compound & space group & case & theory & magnetic moment [μB per atom] & observed \\
\hline
intermetallic ReNiSn & P4̄3m & under 20 GPa & SCAN & 0.14 & - \\
UGeS & P4/nmm & - & rVV10 & 0.73 & - \\
BaEuCu₂Se₂F₂ & P4mm & +2% equibiaxial strain in (001) & PBEsol & 0.87 & - \\
Fe5CoNi & Cm & -4.5% biaxial strain in the (100) plane & LDA & 2.09 & - \\
NiPd2Fe & P4/mmm & -1% biaxial strain in the (001) plane & LDA & 1.11 & - \\
RaCr2Bi2 & I4/mmm & at 1 GPa & TM & 0.00 & - \\
intermetallic Fe₄PtPdNi₂ & Cmmm & under 10 GPa & MVS & 1.73 & - \\
intermetallic LuFe₂ & Fd3̄m & - & PBEsol & 0.93 & saturation moment per atom 0.95 μB (lower end of the range 2.85-3.00 quoted from two earlier measurements) \\